DFT results

Mn2HfTeO8 (space group Cmmm)
functional: PBEsol+SOC
net moment: 0.50 μB per atom

FePt (space group Pmma)
functional: DFT-HSE06
net moment: 0.00 μB per atom
experimental value: FePt (P4/mmm): saturation moment per atom = 1.7 μB (magnetization)